{"formula": "Rb2ThF6", "sg": "P-62m", "xc": "r²SCAN+rVV10", "volume [Å³/atom]": 16.9, "measured": "volume = 17.29 Å³/atom (diffraction)"}